First-principles data

1. Sc2InAlO6 (space group R3): LAK mean atomic volume 11.3 Å³ per atom
2. layered LiCoO2 (space group R-3m), +3% biaxial strain in the (0001) plane: PBE length of lattice vector a 2.933 angstrom, c lattice constant 13.76 angstrom, crystallographic density Dx 4.754 g/cm3, average nearest-neighbour interatomic distance 2.004 angstrom, distance from oxygen to the closest atom in its first coordination shell 1.958 angstrom, maximum first-shell bond length around oxygen 2.142 angstrom [observed: unstrained LiCoO2 (R-3m): a = 2.817, c = 14.059 Å (powder); unstrained LiCoO2 (layered rhombohedral, R-3m): density 5.05 g/cm³]
3. Cu2OSe (space group P-4m2), +1.6% biaxial strain in (001), no Poisson relaxation: PET-OMat-S (machine-learned potential) E(ε) − E(0) 4.187 meV atom⁻¹, mean in-plane normal stress in the tension-positive convention 2.655 GPa
4. MoVSe4 (space group Pc), constrained to the ZrVSe4 lattice: PBEsol near-Fermi-level density of states (DOS, window half-width ≈ 0.4 eV) 0.756 states/eV per atom, spin polarisation of the electronic states near the Fermi level 28.59 %, largest local spin magnetic moment μ_spin 1.408 Bohr magnetons
5. InGa3TeSe3 (space group P3m1), uniaxial [11-20] strain of +3%, laterally clamped: PBE+D3(BJ) average nearest-neighbour interatomic distance 2.550 angstrom, distance from indium to the closest atom in its first coordination shell 2.620 angstrom, maximum first-shell bond length around indium 2.794 angstrom
6. CuAlCr4S8 (space group F-43m), (001) in-plane biaxial strain of +0.75%: CHGNet 0.3.0 (machine-learned potential) mean atomic volume 17.7 Å³ per atom
7. InAl3Sb2As2 (space group C2): PET-OMAD-S+D3(BJ) (machine-learned potential) (remark: without LO-TO splitting) highest-frequency Γ mode without LO–TO splitting 358 cm⁻¹
8. MgGeN2 (space group P3m1), (0001) in-plane biaxial strain of -2.25%: PBE+D3(BJ) min. optical phonon freq. at Γ (imag. as negative) 147.7 cm⁻¹
9. PtNiGeSi (space group Pmn2_1), -1.5% [010] uniaxial strain: PBEsol mean atomic volume 14.0 Å³ per atom
10. KCu2VSe4 (space group Ama2), (100) in-plane biaxial strain of -2%: PBE maximum first-shell bond length around selenium 2.426 angstrom, εzz (z normal to the (100) plane) 1.521 %
11. rock-salt ZrN: PBE mean atomic volume 12.1 Å³ per atom [observed: volume 11.99 Å³/atom (diffraction)]
12. monoclinic Nb6C5, (010) in-plane biaxial strain of +4.5%: PBE theoretical energy band gap 0.00 eV [observed: unstrained Nb6C5 (phase not stated): band gap 0 eV (a metal, no gap)]